{"compound": "KGdPd4", "space_group": "F-43m", "method": "r2SCAN", "volume [Å^3/atom]": 19}
{"compound": "F6KLiSi", "space_group": "P63mc", "method": "r2SCAN0", "volume [Å^3/atom]": 12}
{"compound": "BiCsF6Pb", "space_group": "C2/m", "method": "r2SCAN", "volume [Å^3/atom]": 19}
{"compound": "KNiInF6", "space_group": "P312", "method": "r2SCAN+U", "volume [Å^3/atom]": 16}
{"compound": "ScCo2", "space_group": "Fd-3m", "lab value": "volume 13.63 Å³/atom (diffraction)", "method": "PBE", "volume [Å^3/atom]": 14}
{"compound": "MgMnGe", "space_group": "F-43m", "lab value": "MgMnGe (P4/nmm): volume 17.14 Å³/atom (diffraction)", "method": "r2SCAN", "volume [Å^3/atom]": 20}
{"compound": "B4KPt4", "space_group": "I4/m", "method": "PBE", "volume [Å^3/atom]": 14}
{"compound": "LiInO2", "space_group": "I-42d", "method": "PBE", "volume [Å^3/atom]": 13}
{"compound": "BrH4P", "space_group": "P4/nmm", "method": "r2SCAN+D4", "volume [Å^3/atom]": 13}
{"compound": "Nb2Se3", "space_group": "P21/m", "lab value": "volume 20.02 Å³/atom (diffraction)", "method": "r2SCAN", "volume [Å^3/atom]": 21}
{"compound": "Na2Nb3O11Sb", "space_group": "C2/m", "system": "NM calculation", "method": "r2SCAN", "volume [Å^3/atom]": 12}
{"compound": "F4NRe", "space_group": "I4", "method": "r2SCAN+rVV10", "volume [Å^3/atom]": 13}
{"compound": "PbPd2Tb2", "space_group": "P4/mbm", "lab value": "volume 22.15 Å³/atom (diffraction)", "method": "PBE", "volume [Å^3/atom]": 23}
{"compound": "NaS2Y", "space_group": "R-3m", "lab value": "volume 22.49 Å³/atom (302 K, diffraction)", "method": "r2SCAN", "volume [Å^3/atom]": 23}
{"compound": "CsGaSe2", "space_group": "C2/c", "method": "r2SCAN", "volume [Å^3/atom]": 35}
{"compound": "B3HK", "space_group": "I4/mmm", "method": "r2SCAN", "volume [Å^3/atom]": 13}
{"compound": "AsFeTe", "space_group": "P21/c", "system": "NM calculation", "method": "r2SCAN", "volume [Å^3/atom]": 18}
{"compound": "LuAl3Se6", "space_group": "P622", "method": "r2SCAN+rVV10", "volume [Å^3/atom]": 35}
{"compound": "Cl5CsSr2", "space_group": "Imm2", "method": "r2SCAN+rVV10", "volume [Å^3/atom]": 34}
{"compound": "Bi3Ca2La4", "space_group": "I4/mmm", "method": "r2SCAN", "volume [Å^3/atom]": 34}
{"compound": "Li2NiP", "space_group": "P63/mmc", "method": "r2SCAN", "volume [Å^3/atom]": 13}
{"compound": "AlK5O4", "space_group": "Pmmn", "system": "NM calculation", "method": "r2SCAN", "volume [Å^3/atom]": 19}
{"compound": "AsCoTeV", "space_group": "P3m1", "method": "r2SCAN", "volume [Å^3/atom]": 18}
{"compound": "HfNiP", "space_group": "Pnma", "method": "r2SCAN", "volume [Å^3/atom]": 14}